## alpha-quartz-type GaAsO4 (space group P3121)
rVV10 results
heat of formation: -1.5 eV/atom
measured: formation enthalpy -240.6 kcal/mol (298 K)

## MoPt2-type VPt2
B3LYP results
remark: in its own antiferromagnetic order
total magnetic moment per atom: 0.0 μB/atom

## Na2W2O7 (space group Cmce)
B3LYP results
heat of formation: -2.4 eV/atom
measured: formation enthalpy -2401 kJ/mol

## KClO4 (space group Pnma)
BLYP results
heat of formation: -0.5 eV/atom
measured: formation enthalpy -433.5 kJ/mol (orthorhombic, 298 K)

## Mg7Si4O14(OH)2 (space group C2)
rev-vdW-DF2 results
incompressibility: 137 GPa
measured: Mg1.75SiH0.5O4 (alloy, hydrous wadsleyite, Imma): bulk modulus 153 GPa (single crystal, isothermal, K' fixed at 4, high-pressure X-ray diffraction)

## α-LiZnPO4, r2SCAN-D4 optimized structure
DFT (r2SCAN) results
high-frequency relative permittivity: 2.58

## vacancy-ordered double perovskite Cs2SnBr6 (space group Fm-3m)
SCAN results
heat of formation: -1.4 eV/atom

## γ-CuI (space group F-43m)
DFT (PBE) results
a-axis length: 6.079 Å
measured: a = 6.1 Å (γ)

## CsCl-type CsAu (space group Pm-3m), r²SCAN-relaxed geometry
CAM-B3LYP results
computed smallest direct gap: 4.10 eV

## LuN (space group Fm-3m), r²SCAN-relaxed geometry
B3LYP results
computed E_g: 1.3 eV
measured: band gap 1.6 eV (rock-salt)

## FePS3 (space group C2/m)
optB88-vdW results
remark: without LO-TO splitting
maximum zone-center phonon frequency (no LO-TO splitting): 516 1/cm
measured: highest zone-centre phonon 580 cm⁻¹ (at room temperature, by Raman scattering, on a single crystal)

## Sb2O5 (space group C2/c)
r2SCAN+rVV10 results
heat of formation: -1.5 eV/atom
measured: formation enthalpy -230 kcal/mol (298 K)

## Ba2BiInSe5 (space group Cmc21)
r2SCAN0 results
computed E_g: 2.7 eV
measured: band gap 1.4 eV

## D023 HfAl3
hybrid DFT (HSE06) results
V/N: 17 A^3/atom

## millerite (NiS)
RPBE results
V/N: 14 A^3/atom
measured: volume 13.96 Å³/atom (diffraction)

## AlB2-type CrB2
r2SCAN+rVV10 results
remark: in its own antiferromagnetic order
total magnetic moment per atom: 0.0 μB/atom